First-principles data

* Li2Sn2O5 (space group Ccc2), +1.5% uniaxial strain along [010], other dimensions held: PBEsol strain-induced change in total energy 0.833 meV per atom, uniaxial stress (+ tensile, − compressive) 1.598 GPa
* hexagonal tantalum niobium carbide TaNbC2 (space group P-6), at a pressure of 8 GPa: optB88-vdW calculated energy gap 0.00 eV
* orthorhombic barium titanium tin oxide Ba3Ti2SnO9 (space group Amm2): PBE (remark: doubtful) orientationally averaged effective hole mass (harmonic average) 1.334 mₑ
* monoclinic lutetium niobate (space group P2/c), +0.75% (001) biaxial strain: r²SCAN average volume per atom 11.9 Å^3/atom
* SnGeSeTe (space group R3m): PBE0@PBE calculated minimum direct band gap 1.092 eV
* tetragonal Ge1 Te1 Zr1 (space group P4/nmm), ε_[001] = +2.4%, uniaxial: PET-OMat-S+D3(BJ) (machine-learned potential) strain-induced change in total energy 4.122 meV per atom, uniaxial stress (+ tensile, − compressive) 2.358 GPa
* monoclinic silver sulfide AgS (space group C2/c), -1.6% (001) biaxial strain: PBEsol density of states within about 0.2 eV of the Fermi energy 0.363 states/eV per atom, mean carrier speed at the Fermi energy 5.918 10⁵ m/s, strain-induced change in total energy 2.018 meV per atom, mean in-plane stress σ_∥ (positive = tensile) -0.990 GPa
* monoclinic Al1 As1 Ga3 P3 (space group Cm), +1.5% (001) biaxial strain: LDA orientationally averaged effective hole mass (harmonic average) 0.199 mₑ, strain-induced change in total energy 4.563 meV per atom, mean in-plane stress σ_∥ (positive = tensile) 2.334 GPa
* cubic magnesium stannide, keeping the Mg2Pb lattice: PBEsol VRH shear modulus G 25.89 GPa, E_Hill 62.95 GPa, elastic stiffness constant C11 66.98 GPa, elastic stiffness constant C12 21.83 GPa, elastic stiffness constant C44 28.38 GPa, Poisson's ratio ν_H in the Hill approximation 0.215; vs observed: unstrained Mg2Sn (Fm-3m): shear modulus 34.2 GPa (Voigt average from measured stiffnesses), C11 82.4 GPa, C12 20.8 GPa (sound velocities), C44 36.6 GPa
* molybdomenite (lead selenite), ε_[100] = -0.5%, uniaxial: rev-vdW-DF2 average volume per atom 15.9 Å^3/atom; vs observed: unstrained PbSeO3 (P21/m): volume 15.93 Å³/atom (diffraction)
* TiWCN (space group Pmm2): PET-MAD-S 1.6 (machine-learned potential) formation energy from the elements -0.76 eV atom⁻¹
* orthorhombic gold indium tin antimonide Au3In5Sn3Sb (space group Amm2), +1.5% (001) biaxial strain, out-of-plane dimension fixed: MACE-MPA-0 (machine-learned potential) strain-induced change in total energy 3.709 meV per atom, mean in-plane stress σ_∥ (positive = tensile) 1.384 GPa
* orthorhombic Ni-Ag-Sn compound NiAgSn8 (space group C222): WC density of states within about 0.2 eV of the Fermi energy 0.403 states/eV per atom
* WTiO4 (space group Cmmm), +2% uniaxial strain along [010]: PBEsol density of states within about 0.2 eV of the Fermi energy 0.580 states/eV per atom, strain-induced change in total energy 5.230 meV per atom, uniaxial stress (+ tensile, − compressive) 8.158 GPa
* ScInO3 (space group P63/mmc): B3LYP calculated minimum direct band gap 4.058 eV
* trigonal magnesium cadmium oxide MgCd3O4 (space group P3m1): HSE06@PBE calculated energy gap 1.41 eV
* Ga5 In1 Se1 Te5, freestanding sheet, in-plane strain: +1.5%, biaxial: HSE06@PBE (remark: doubtful) electron affinity (EA) 3.90 eV
* rhombohedral gallium aluminum phosphide GaAlP2 (space group R3m): PBE average volume per atom 20.9 Å^3/atom
* trigonal tantalum molybdenum chromium nitride Ta3Mo2CrN6 (space group P3m1), +0.5% (0001) biaxial strain: PBEsol density of states within about 0.4 eV of the Fermi energy 0.440 states/eV per atom, strain-induced change in total energy 0.952 meV per atom, mean in-plane stress σ_∥ (positive = tensile) 3.532 GPa
* trigonal As1 I1 Mg2 (space group P3m1), -2.25% (10-10) biaxial strain: PBE average volume per atom 26.4 Å^3/atom
* tetragonal Ge1 Pb1 Se2 (space group P4mm): HSEsol calculated minimum direct band gap 1.141 eV
* tetragonal zirconium tantalum germanide ZrTaGe2 (space group P4/mmm): PBE calculated energy gap 0.00 eV
* tetragonal Cr-Tl compound Cr2Tl (space group I4/mmm): PBE average volume per atom 15.3 Å^3/atom
* orthorhombic Fe-Mn-Pt-Ni compound Fe3MnPt3Ni5 (space group Pmmm): MACE-MPA-0 (machine-learned potential) VRH shear modulus G 92.20 GPa, E_Hill 240.5 GPa, Poisson's ratio ν_H in the Hill approximation 0.304, polycrystalline longitudinal sound velocity 5.239 km s⁻¹, S-wave velocity of the polycrystalline material 2.780 km s⁻¹, θ_D from the mean sound velocity 395.7 K